{"formula": "Ir1 Pd1", "sg": "P-3m1", "case": "4 + 4 superlattice", "xc": "MS2", "remark": "doubtful: it includes the strain energy of another functional's geometry", "formation energy [eV atom⁻¹]": 0.11}
{"formula": "WMoS4", "sg": "P-6m2", "xc": "r2SCAN+rVV10", "volume per atom [A^3/atom]": 18.1}
{"formula": "Cd3 Hg1 S1 Se1 Te2", "sg": "P3m1", "case": "2 + 2 superlattice", "xc": "r2SCAN meta-GGA", "remark": "doubtful: it includes the strain energy of another functional's geometry", "formation energy [eV atom⁻¹]": -0.52}
{"formula": "VSnS4", "sg": "P2/m", "xc": "r2SCAN meta-GGA", "net spin moment [μB/atom]": 0.16}
{"formula": "rutile HfO2", "sg": "P42/mnm", "xc": "DFT (PBEsol)", "static εr": 26.1, "measured": "HfO2 (phase not stated): static permittivity 25 (bulk value)"}
{"formula": "Pt3Se4Te2", "case": "sheet, two layers, parallel, Se over Pt", "xc": "PBE+D3(BJ)", "bilayer binding energy [J/m^2]": 0.547}
{"formula": "H8 Hf2 Sn1 Zr1", "sg": "R-3m", "case": "1 + 1 superlattice", "xc": "AM05", "electronic density of states near the Fermi level (within about 0.4 eV) [states/eV per atom]": 0.271}
{"formula": "Cd1 Hg1 O2", "sg": "P4/mmm", "case": "1 + 1 superlattice", "xc": "r2SCAN meta-GGA", "remark": "doubtful: the average over energy may be far from the value at the Fermi level itself, and can even change the other way", "electronic density of states near the Fermi level (within about 0.4 eV) [states/eV per atom]": 0.106}
{"formula": "Co1 Cr1 Mn1 Rh1", "sg": "P4/nmm", "case": "1 + 1 superlattice", "xc": "rSCAN", "net spin moment [μB/atom]": 1.82}
{"formula": "Co2 Ge1 Ni2 Si3", "sg": "P1", "case": "2 + 2 superlattice", "xc": "DFT (PBE)", "electronic density of states near the Fermi level (within about 0.4 eV) [states/eV per atom]": 0.338}
{"formula": "Mg3 S2 Se1", "sg": "R3", "xc": "PET-MAD-S 1.6 (machine-learned potential)", "formation energy [eV atom⁻¹]": -1.61}
{"formula": "ThNCl", "sg": "P4/nmm", "xc": "DFT (PBEsol)", "shear modulus (VRH average) [GPa]": 46.73, "modulus of elasticity (Hill average) [GPa]": 120.3, "elastic stiffness constant C11 [GPa]": 188.3, "elastic stiffness constant C12 [GPa]": 61.12, "elastic stiffness constant C13 [GPa]": 63.53, "elastic stiffness constant C33 [GPa]": 115.4}
{"formula": "titanium disulfide (TiS2)", "case": "two-dimensional crystal", "xc": "vdW-DF2", "electron affinity χ [eV]": 5.87}
{"formula": "Bi1 Sb1 Se3", "case": "two-dimensional crystal, two layers, turned 180°, Se over Sb", "xc": "PBE+D4", "remark": "doubtful", "valence band maximum below the vacuum level [eV]": 5.34}
{"formula": "Ge2 Pd1 Pt1", "sg": "Pmc21", "xc": "DFT (PBEsol)", "volumetric mass density [g/cm³]": 11.58, "average nearest-neighbor distance [Å]": 2.484, "unit-cell edge length a [Å]": 3.647, "b [Å]": 6.145, "length of lattice vector c [Å]": 5.716, "mean bond length at the Pt site for 6-fold coordination [Å]": 2.577}
{"formula": "2H-tungsten diselenide", "sg": "P63/mmc", "xc": "GFN1-xTB (tight binding)", "volume per atom [A^3/atom]": 18.9, "measured": "volume 20.26 Å³/atom (diffraction)"}